First-principles data

When Sc4Sb3Te in Cmmm, no. 65 is calculated with DFT (r2SCAN), the E_form is -1.2 eV atom⁻¹.
As measured, BiO2 (C2/c) has a band gap of 2.0 eV (powder). We ran hybrid DFT (HSE06) on BiO2 (bismuth tetroxide) in C2/c, no. 15 and found that its calculated energy band gap is 2.2 eV.
When a (110) slab of Sc-Rh-Ga compound Sc2RhGa in Fm-3m, no. 225 is calculated with r2SCAN+rVV10, the vacuum work function is 3.8 eV.
When Pt15TcSe16 in Fmmm is calculated with DFT (r2SCAN), the bulk modulus K is 110 GPa.
We ran hybrid DFT (HSE06) on murdochite-type Ni6MnO8 and found that its calculated energy band gap is 3.4 eV.
We ran DFT (r2SCAN) on interstitial Na in In2AlN3 in Cmc21 and found that its lattice volume expansion due to a single sodium interstitial is 13.4 Å³ and its difference in total cell magnetic moment (with minus without one interstitial Na atom) is 0.00 Bohr magnetons.
When BiZr4Te3 (bismuth zirconium telluride) in P-6m2, no. 187 is calculated with r2SCAN+D4, the magnetic moment per atom is 0.0 μB per atom.
We ran hybrid DFT (HSE06) on Zn8Ta15MoN32 (zinc tantalum molybdenum nitride) in P1, no. 1 and found that its calculated energy band gap is 0.9 eV.
We ran DFT (r2SCAN) on the (041) surface of HoGeSi in Cmcm and found that its vacuum work function is 4.3 eV.
When Sr2CuO2Cl in R-3m, no. 166 is calculated with hybrid DFT (HSE06), the calculated lowest direct bandgap is 4.28 eV and the calculated band gap including spin-orbit coupling is 4.15 eV.
When a (110) slab of Ca-Y-In compound Ca3YIn4 in P4/mmm, no. 123 is calculated with DFT (r2SCAN), the surface energy per unit area is 0.7 J/m^2.
We ran the study of a defect in HSE06 (with r2SCAN's lattice and size correction) on an oxygen vacancy in MgSeO4 (magnesium selenate) in Cmcm, no. 63 and found that its donor level below the CBM (HSE06) is 4.81 eV and its distance of the deepest charge transition level from the closer band edge, calculated with HSE06 is 0.74 eV.
When Cs2HgNiCl6 (cesium mercury nickel chloride) in I4/mmm, no. 139 is calculated with hybrid DFT (HSE06), the calculated lowest direct bandgap is 1.85 eV and the calculated band gap including spin-orbit coupling is 1.83 eV.
We ran DD-r2SCANH with spin-orbit coupling on Ba2LuSbO6 in Fm-3m and found that its calculated energy band gap is 6.7 eV.
When Sr2SnS4 (orthorhombic) is measured, the density is 3.76 g/cm³ (X-ray density). We ran DFT (r2SCAN) on Sr2SnS4 (strontium tin sulfide) in Ama2, no. 40 and found that its density ρ is 3.66 g/cc, its formation energy with respect to competing phases is 16 meV atom⁻¹ and its atomisation energy per atom is 4.30 eV atom⁻¹.
We ran DFT (r2SCAN) on Fe14GaGe (iron gallium germanide) in P4/mmm, no. 123 and found that its density ρ is 7.89 g/cc, its formation energy with respect to competing phases is 64 meV atom⁻¹, its atomisation energy per atom is 4.50 eV atom⁻¹ and its DOS at the Fermi level is 0.51 per eV per atom.